Computed values

Compound & Symmetry & Case & lab value & Functional & Remark & Calculated minimum vertical band gap [eV] \\
\hline
carbon & Fd-3m & +2% biaxial strain in the (001) plane, other dimensions held & unstrained C (diamond, Fd-3m): smallest direct gap = 7.3 eV & GW (G₀W₀@PBE) & - & 6.882 \\
rock-salt barium monotelluride & Fm-3m & - & - & DFT (PBEsol) & - & 1.785 \\
TiSiC$_2$ & P3m1 & -1% uniaxial strain along [0001] & - & GLLB-SC & - & 2.119 \\
β-carborundum & - & at 15 GPa & SiC (3C, F-43m) at ambient pressure: smallest direct gap = 6.0 eV (298 K) & RPBE & - & 4.619 \\
ScB3N4 & P-43m & - & - & DFT (PBE) & - & 3.530 \\
ScYN$_2$ & R3m & on the lattice of ScInN2 & - & r2SCAN+rVV10 & - & 2.598 \\
HgAl$_2$Se$_4$ & I-4 & on the lattice of HgAl2S4 & - & HSE06@PBE & - & 2.594 \\
Ge$_5$Si & P3m1 & - & - & GW (G₀W₀@PBE) & doubtful: the step to a band edge, which was taken from another method's bands, may not hold here & 0.982 \\
α-lithium aluminium oxide & - & +1.6% biaxial strain in the (11-20) plane, other dimensions held & - & DFT (PBE) & - & 6.208 \\
zinc-blende indium monophosphide & - & -0.5% biaxial strain in the (001) plane & unstrained InP (sphalerite, F-43m): band gap = 1.3 eV & GW (G₀W₀@PBE) & - & 1.181 \\
NaNCO & R3m & - & - & DFT (PBE) & - & 4.623 \\
cubic boron monoarsenide & - & +1% biaxial strain in the (001) plane & unstrained BAs (zinc blende, F-43m): smallest direct gap = 4.12 eV (300 K, spectroscopic ellipsometry) & GFN1-xTB (tight binding) & - & 3.284 \\
calcium dicarbide & I4/mmm & +2.4% biaxial strain in the (100) plane & - & HSE06@PBE & - & 3.660 \\
calcium wolframate & I4$_1$/amd & - & - & r2SCANh & - & 5.636 \\
CsCl-type rubidium chloride & - & on the lattice of CsCl & unstrained RbCl (rocksalt, Fm-3m): band gap = 8.2 eV (80 K, direct, Γ15(3/2)-Γ1 interband threshold, optical absorption) & PBEsol0 & - & 6.561 \\
BaF2 & Fm-3m & on the lattice of PbF2 & unstrained BaF2 (Fm-3m): smallest direct gap = 11.0 eV (far-UV reflectance) & DFT (PBEsol) & - & 7.546 \\
NaCl-type magnesium selenide & - & - & MgSe (zinc blende, F-43m): band gap = 4.05 eV (300 K) & GW (G₀W₀@PBE) & - & 3.888 \\
T2-MgAl$_2$C$_2$ & - & - & - & HSE06@PBE & - & 3.836 \\
RbLiSe & P4/nmm & - & - & PBEsol0 & - & 4.103 \\
SrBi2O6 & P-31m & - & - & DFT-LDA & - & 1.490 \\
Al$_3$PSb$_2$ & I-4m2 & - & - & HSE06@PBE & - & 1.464 \\
CuI & Cmcm & - & CuI (F-43m): band gap = 2.95 eV (298 K) & DFT (PBEsol) & doubtful: the gap is so narrow that the bands may be crossed or inverted & 0.364 \\
SrCd$_2$Sb$_2$ & P-3m1 & - & - & MS2 & doubtful: the gap is so narrow that the bands may be crossed or inverted & 0.217 \\
InAlN2 & P3m1 & -3.6% biaxial strain in the (10-10) plane, other dimensions held & Al0.5In0.5N (alloy, wurtzite, P63mc): optical gap = 2.56 eV (film, sputtered on sapphire, degenerate n-type 10^20-10^21 cm-3, Burstein-Moss shifted) & GW (G₀W₀@PBEsol) & - & 2.223 \\
ScInN$_2$ & P-4m2 & - & - & GW (G₀W₀@PBEsol) & - & 2.778 \\
zinc-blende gallium monophosphide & F-43m & - & smallest direct gap = 2.74 eV (approximate) & HSEsol & - & 2.791 \\
beta-cristobalite silicon(IV) oxide & I-42d & -3% biaxial strain in the (110) plane & unstrained SiO2 (P42/mnm): optical gap = 8.75 eV (single crystal, 290 K, optical absorption threshold) & HSE06@PBE & - & 7.952 \\
antifluorite dilithium telluride & - & - & - & r2SCAN meta-GGA & - & 3.779 \\
InAlP2 & P-4m2 & +2.4% biaxial strain in the (100) plane, other dimensions held & In0.5Al0.5P (zincblende random alloy, F-43m): smallest direct gap = 2.6 eV (film, low-temperature optical absorption) & GW (G₀W₀@PBEsol) & - & 1.969 \\
SiSn & P3m1 & - & - & GW (G₀W₀@PBE) & - & 0.911 \\
2H-stannic sulfide & P-3m1 & -2.25% uniaxial strain along [1-100], other dimensions held & unstrained SnS2 (P-3m1): smallest direct gap = 2.88 eV (optical measurement) & GW (G₀W₀@PBE) & - & 2.571 \\
CaZnC2O6 & R-3 & - & - & HSE06@PBE & - & 7.235 \\